Mg$_{3}$Zn$_{4}$O$_{7}$ [R3m], +3% (0001) biaxial strain | PBEsol | energy relative to the unstrained cell: 16.16 meV/atom | mean in-plane stress, positive in tension: 7.113 GPa
Sr$_{2}$PtSe [P4/mmm] | HSE06 | computed band gap: 1.77 eV
Cu3N [Pm-3m], +2.25% biaxial strain in the (001) plane | HSE06 | volume: 14.4 Å³/atom; vs measured: unstrained Cu3N (Pm-3m): volume 13.87 Å³/atom (diffraction)
thallium bismuth ditelluride [R3m] | HSE06 | lowest optical phonon at the zone centre (negative if imaginary): 36.08 cm⁻¹
NaNCO [Cmcm] | vdW-DF3-opt2 | volume: 14.1 Å³/atom
Sr2HfZrO6 [Pm] | HSE06 | lowest optical phonon at the zone centre (negative if imaginary): 51.11 cm⁻¹
MgGa$_{4}$As$_{4}$Se [R3m] | evGW0@r2SCAN | computed smallest direct gap: 1.464 eV
Ga$_{2}$Al$_{2}$P$_{3}$Sb [R3m] | GFN1-xTB (tight binding) | elastic constant C44: 27.14 GPa | Poisson's ratio (Hill average): 0.306 | Vickers hardness (empirical estimate): 4.607 GPa | longitudinal speed of sound in a polycrystal: 5.444 km/s | transverse speed of sound in a polycrystal: 2.877 km/s | elastic Debye temperature: 336.8 K
BaSr3Mg2As4 [Cm], +0.75% uniaxial strain along [001] | r2SCAN | lattice constant a: 16.66 Å | lattice constant b: 4.461 Å | lattice constant c: 8.071 Å | density: 4.144 g/cm³ | mean distance to the nearest neighbour: 2.870 Å | shortest distance from Ba to its first shell of neighbours: 3.167 Å
B$_{2}$Al$_{3}$As$_{5}$ [I$\bar{4}$m2] | OFR2 | volume: 18.9 Å³/atom
Ca$_{2}$Pd$_{3}$Si [R$\bar{3}$m], +2% (11$\bar{2}$0) biaxial strain | PBEsol (remark: without LO-TO splitting) | top optical phonon: 261 cm-1
SnHgS$_{2}$ [R3m] | PBEsol | volume: 25.4 Å³/atom